Computed values

| crystal | symmetry | system | method | remark | result | experiment |
|---|---|---|---|---|---|---|
| CuSrSF | P4/nmm, #129 | phosphorus atom occupying a sulfur lattice site, 1 in every 8 substituted | HSE06 hybrid DFT | - | theoretical maximum gap around the Fermi energy 2.260 eV; theoretical HOMO-LUMO energy gap ΔE$_{HL}$ 0.000 eV; largest atomic spin magnetic moment 0.160 μB | undoped CuSrSF (P4/nmm): band gap = 3.1 eV |
| Ga$_{2}$Se$_{2}$Te | I4$_{1}$md, #109 | - | BEEF-vdW | - | theoretical maximum gap around the Fermi energy 1.820 eV; theoretical HOMO-LUMO energy gap ΔE$_{HL}$ 1.820 eV | - |
| ordered PbS$_{0.5}$Se$_{0.25}$Te$_{0.25}$ | C2, #5 | - | r2SCAN+rVV10 | - | theoretical maximum gap around the Fermi energy 0.535 eV; theoretical HOMO-LUMO energy gap ΔE$_{HL}$ 0.535 eV | - |
| Cu$_{2}$MgP$_{2}$O$_{8}$ | P1, #1 | antimony atom occupying a phosphorus lattice site (site 2 of 2), 1 in every 8 substituted | B3LYP | doubtful | theoretical maximum gap around the Fermi energy 3.504 eV | - |
| Cu3GaAl2Se6 | C2 | Co substituting for Al (site 1 of 3), 1 in 8 | HSE06 hybrid DFT | - | theoretical maximum gap around the Fermi energy 1.677 eV; theoretical HOMO-LUMO energy gap ΔE$_{HL}$ 0.000 eV; net spin magnetisation per cell 2 μB; largest atomic spin magnetic moment 2.513 μB | - |
| rhombohedral Al4C3 | R-3m | Bi substituting for Al (site 1 of 2), 1 in 28 | HSE06 hybrid DFT | - | theoretical maximum gap around the Fermi energy 1.847 eV; theoretical HOMO-LUMO energy gap ΔE$_{HL}$ 0.144 eV | undoped Al4C3 (R-3m): band gap = 2.3 eV (single crystal, optical absorption) |
| Tl$_{2}$ScLaSe$_{4}$ | P2/m, #10 | - | HSE06 hybrid DFT | - | theoretical maximum gap around the Fermi energy 1.472 eV; theoretical HOMO-LUMO energy gap ΔE$_{HL}$ 1.472 eV | - |
| silver aluminum sulfide | P3m1, #156 | lead atom occupying an aluminum lattice site, 1 in every 9 substituted | TASK | - | theoretical maximum gap around the Fermi energy 1.915 eV; theoretical HOMO-LUMO energy gap ΔE$_{HL}$ 0.000 eV | undoped AgAlS2 (I-42d): band gap = 3.13 eV (single crystal, room-temperature gap) |
| silver antimonate | C2/m, #12 | neutral oxygen monovacancy (site 2 of 2), calculated in a cell of 30 atoms | HSE06 hybrid DFT | - | theoretical maximum gap around the Fermi energy 1.802 eV; theoretical HOMO-LUMO energy gap ΔE$_{HL}$ 1.802 eV | undoped AgSbO3 (phase not stated): band gap = 2.3 eV |
| BeH2O2 | P212121 | Au substituting for Be, 1 in 8 | GW (G0W0@r2SCAN) | doubtful | theoretical maximum gap around the Fermi energy 3.189 eV | - |
| GaCd$_{2}$AgSe$_{4}$ | Cm, #8 | - | HSE06 hybrid DFT | - | theoretical maximum gap around the Fermi energy 0.670 eV; theoretical HOMO-LUMO energy gap ΔE$_{HL}$ 0.670 eV | GaCd2AgSe4 (phase not stated): band gap = 1.7 eV (293 K, approximate value) |
| ordered AgInS$_{1.5}$Se$_{0.5}$ | C2, #5 | - | HSE06 hybrid DFT | - | theoretical maximum gap around the Fermi energy 1.389 eV; theoretical HOMO-LUMO energy gap ΔE$_{HL}$ 1.389 eV | - |
| quartz (silica) | P3$_{2}$21, #154 | antimony atom occupying a silicon lattice site, x_Sb = 16.7% | HSE06@PBE | - | theoretical maximum gap around the Fermi energy 2.748 eV; theoretical HOMO-LUMO energy gap ΔE$_{HL}$ 1.460 eV; net spin magnetisation per cell 1 μB; largest atomic spin magnetic moment 0.203 μB | undoped SiO2 (hexagonal, P3121): band gap = 8.9 eV (direct) |
| Hf$_{2}$SnSrO$_{6}$ | R3, #146 | - | vdW-DF-cx | - | theoretical maximum gap around the Fermi energy 3.120 eV; theoretical HOMO-LUMO energy gap ΔE$_{HL}$ 3.120 eV | - |
| orthorhombic UH2O4 | Cmce, orthorhombic | - | PBEsol+SOC | - | theoretical maximum gap around the Fermi energy 1.478 eV; theoretical HOMO-LUMO energy gap ΔE$_{HL}$ 1.478 eV | - |
| Mg3Cd3Se5Te | P3m1 | P substituting for Se (site 5 of 5), 1 in 20 | HSE06 hybrid DFT | doubtful: the run may have ended in a false, metastable or unconverged electronic or spin state | theoretical maximum gap around the Fermi energy 1.471 eV; theoretical HOMO-LUMO energy gap ΔE$_{HL}$ 0.000 eV; net spin magnetisation per cell 0.168 μB; largest atomic spin magnetic moment 0.271 μB | - |